Computed values

MgTa$_{2}$S$_{4}$ (space group Imm2, orthorhombic), under 8 GPa pressure / DFT (PBEsol) / volume: 17 Å³ per atom
TiCoCu (space group I4mm, tetragonal) / EAM (force field) (remark: doubtful: it relaxed to a cell whose proportions differ from the given one's by over 8%) / volume: 13 Å³ per atom
CO2 (space group Pnma), at 1 GPa / r2SCAN+D3(BJ) / volume: 13 Å³ per atom; vs experiment: CO2 (Pa-3) at ambient pressure: volume = 14.82 Å³/atom (150 K, diffraction)
K$_{2}$PbCd$_{2}$Te$_{4}$ (space group C2/m, monoclinic), ε_[100] = -1%, uniaxial / hybrid DFT (HSE06) / volume: 36 Å³ per atom
PtNi$_{3}$Al$_{4}$ (space group Im-3m, cubic) / DFT (LDA) / volume: 12 Å³ per atom
NaCdF$_{3}$ (space group R3c, rhombohedral), ε_[11-20] = -2%, uniaxial / hybrid DFT (HSE06) / volume: 15 Å³ per atom
antifluorite Li$_{2}$Se / DFT (PBEsol) / volume: 18 Å³ per atom; vs experiment: volume = 18.05 Å³/atom (diffraction)
ScGa$_{3}$Al$_{3}$N$_{7}$ (space group Cm, monoclinic) / DFT (r2SCAN) / volume: 11 Å³ per atom
Fe5PtPdNi3 (space group Amm2) / DFT (PBEsol) / volume: 12 Å³ per atom
Pb6Cd4Se4TeS5 (space group Pm), -4.5% uniaxial strain along [100] / SevenNet-0 (machine-learned potential) / volume: 27 Å³ per atom
Pb$_{2}$ZrSnO$_{6}$ (space group P4/mmm, tetragonal) / DFT (r2SCAN) / volume: 14 Å³ per atom
C$_{4}$H$_{9}$PO$_{4}$S (space group Pc, monoclinic), ε_[001] = +2%, uniaxial / r2SCAN+D3(BJ) / volume: 11 Å³ per atom